DFT results

compound; space group; system; method; result; experiment
Ge2SSe; Pm; substitutional As impurity at the Se site (site 2 of 3), 12.5% As doping; r²SCAN+rVV10; "cell length a 4.445 Å; b-axis length 7.361 Å; c 10.82 Å; ⟨d⟩ from the doped site to its 3 NNs 2.513 Å; volumetric strain based on volume per atom -1.653 %"; -
MgAl5; P2/m; -; GGA-PBE; "cell length a 5.065 Å; b-axis length 2.932 Å; c 7.040 Å; ρ_calc 2.529 g cm⁻³; average nearest-neighbor distance 2.852 Å; average nearest-neighbor distance around Mg (CN = 12) 2.932 Å"; -
MoP; P-6m2; -; GGA-PBE; "cell length a 3.242 Å; c 3.193 Å; ρ_calc 7.250 g cm⁻³; average nearest-neighbor distance 2.460 Å; minimum atomic pair distance r_min 2.460 Å"; a = 3.222, c = 3.191 Å (hexagonal), density = 7.34 g/cm³ (hexagonal, 298 K)
zinc germanium nitride (ZnGeN2); P3m1; substitutional Sb impurity at the Ge site, 1/9 substitution; r²SCAN; "cell length a 3.214 Å; c 5.294 Å; ⟨d⟩ from the doped site to its 4 NNs 2.134 Å; volumetric strain based on volume per atom 2.615 %"; -
cuprite cuprous oxide; -; substitutional Mn impurity at the Cu site, 1/16 substitution; GGA-PBEsol; "cell length a 4.237 Å; ⟨d⟩ from the doped site to its 2 NNs 1.873 Å; volumetric strain based on volume per atom 0.863 %"; -
MgZn2O3; P3m1; -; GGA-PBE; "cell length a 3.292 Å; c 15.71 Å"; -
C3Si2; R3m; As substituting for Si (site 2 of 4), 1 in 28; GGA-PBEsol; "cell length a 2.989 Å; c 37.64 Å; ⟨d⟩ from the doped site to its 3 NNs 1.927 Å; volumetric strain based on volume per atom 0.155 %"; -
YBaCuFeO5; P4mm; -; GGA-PBEsol; "cell length a 3.852 Å; c 7.541 Å"; a = 3.871, c = 7.663 Å (powder XRD)
InGa4AlP6; R3; substitutional Si impurity at the Ga site (site 1 of 2), 1/8 substitution; r²SCAN; "cell length a 6.761 Å; c 19.12 Å; ⟨d⟩ from the doped site to its 4 NNs 2.273 Å; volumetric strain based on volume per atom -0.593 %"; -
Si2CGe; P3m1; substitutional B impurity at the C site, 1/9 substitution; GGA-PBE; "cell length a 3.470 Å; c 6.008 Å; ⟨d⟩ from the doped site to its 4 NNs 2.083 Å; volumetric strain based on volume per atom 0.647 %"; -
Ta2NbC3; Immm; -; GGA-PBE; "cell length a 3.166 Å; b-axis length 4.482 Å; c 9.507 Å"; -
ScHf4AlN2; P-6m2; -; GGA-PBEsol; "cell length a 3.194 Å; c 14.83 Å; ρ_calc 10.31 g cm⁻³; average nearest-neighbor distance 2.440 Å; average nearest-neighbor distance around Hf (CN = 3) 2.236 Å"; -
HgZn5Te6; Cm; -; r²SCAN; "cell length a 7.575 Å; b-axis length 13.12 Å; c 7.577 Å; ρ_calc 6.046 g cm⁻³; average nearest-neighbor distance 2.657 Å; cell angle beta (conventional cell) 109.4 degrees"; -
K2TaSbO6; P4/mmm; -; r²SCAN; "cell length a 3.981 Å; c 7.928 Å"; -
ZrTiS4; P21/m; -; GGA-PBEsol; "cell length a 6.402 Å; b-axis length 3.655 Å; c 9.859 Å; ρ_calc 4.051 g cm⁻³; average nearest-neighbor distance 2.465 Å; cell angle beta (conventional cell) 108.2 degrees"; -
LiAg2Ge; -; thin (110)-oriented layer, ca. 9 Å thick; GGA-PBE; "cell length a 4.547 Å; b-axis length 6.430 Å; average nearest-neighbor distance 2.736 Å; vertical distance between the top and bottom atoms 7.074 Å"; -
TiSiO4; F-43m; Al substituting for Ti, 1 in 4; GGA-PBEsol; "cell length a 7.859 Å; ⟨d⟩ from the doped site to its 4 NNs 1.739 Å; volumetric strain based on volume per atom -1.623 %"; -
silver indium tungstate (AgInW2O8); P2/c; -; r²SCAN; "cell length a 10.26 Å; b-axis length 5.845 Å; c 5.061 Å; ρ_calc 7.860 g cm⁻³; average nearest-neighbor distance 1.909 Å; cell angle beta (conventional cell) 90.99 degrees"; a = 10.44, b = 5.87, c = 5.07 Å (crystal structure determination, on the paper's own axes)
Hf3WO8; Cmmm; -; GGA-PBE; "cell length a 6.850 Å; b-axis length 6.927 Å; c 6.358 Å; ρ_calc 9.327 g cm⁻³; average nearest-neighbor distance 2.055 Å; minimum atomic pair distance r_min 2.022 Å"; -
Hf3ZrN4; P4/mmm; substitutional O impurity at the N site (next to 2 Hf and 4 Zr), 1/16 substitution; r²SCAN; "cell length a 3.203 Å; c 9.071 Å; ⟨d⟩ from the doped site to its 6 NNs 2.331 Å; volumetric strain based on volume per atom 0.052 %"; -
CdHgSTe; R3m; -; GGA-PBE; "cell length a 4.463 Å; c 21.85 Å; ρ_calc 6.247 g cm⁻³; average nearest-neighbor distance 2.648 Å; minimum atomic pair distance r_min 2.547 Å"; -
zinc-blende SiGe; -; -; GGA-PBEsol; "cell length a 5.557 Å; ρ_calc 3.898 g cm⁻³; average nearest-neighbor distance 2.406 Å; average nearest-neighbor distance around Ge (CN = 4) 2.406 Å"; -
chromium silicon telluride (CrSiTe3); R-3; -; PBE+D3(BJ); "cell length a 6.752 Å; c 19.91 Å"; a = 6.76, c = 20.67 Å (rhombohedral layered, hexagonal setting, X-ray diffraction)
Sr5Si3; I4/mcm; -; GGA-PBEsol; "cell length a 7.970 Å; c 15.65 Å"; a = 8.089, c = 15.733 Å (298 K, diffraction)
Ge3Si3N8; P-6; -; r²SCAN; "cell length a 7.824 Å; c 2.991 Å"; -
In7As4Sb3; P1; Ga substituting for In (site 2 of 4), 1 in 14; r²SCAN; "cell length a 6.276 Å; b-axis length 7.666 Å; c 9.921 Å; ⟨d⟩ from the doped site to its 4 NNs 2.551 Å; volumetric strain based on volume per atom -1.563 %"; -
Ge2BiAsTe5; P3m1; substitutional Br impurity at the Te site (next to 3 Bi), 5% Br doping; rev-vdW-DF2; "cell length a 4.244 Å; c 16.88 Å; ⟨d⟩ from the doped site to its 3 NNs 3.115 Å; volumetric strain based on volume per atom -0.282 %"; -
Ga3Te4; I41/amd; Sn substituting for Ga (6-fold site), 1 in 12; GGA-PBE; "cell length a 8.423 Å; c 11.92 Å; ⟨d⟩ from the doped site to its 6 NNs 3.060 Å; volumetric strain based on volume per atom 1.928 %"; -
WMoTe4; P-6m2; -; rev-vdW-DF2; "cell length a 3.535 Å; c 14.11 Å"; -
HfZr3O8; Pmm2; substitutional Bi impurity at the Zr site (site 1 of 2), 1/6 substitution; GGA-PBE; "cell length a 3.657 Å; b-axis length 7.278 Å; c 5.342 Å; ⟨d⟩ from the doped site to its 4 NNs 2.221 Å; volumetric strain based on volume per atom 3.316 %"; -
RbKAl2F8; Cmmm; substitutional Ge impurity at the Al site, 1/4 substitution; GGA-PBEsol; "cell length a 7.340 Å; b-axis length 7.343 Å; c 6.284 Å; ⟨d⟩ from the doped site to its 6 NNs 1.969 Å; volumetric strain based on volume per atom 4.705 %"; -
TaNbW2Se8; Pmm2; -; rev-vdW-DF2; "cell length a 3.373 Å; b-axis length 12.95 Å; c 5.851 Å; ρ_calc 8.273 g cm⁻³; average nearest-neighbor distance 2.572 Å; average nearest-neighbor distance around W (CN = 6) 2.560 Å"; -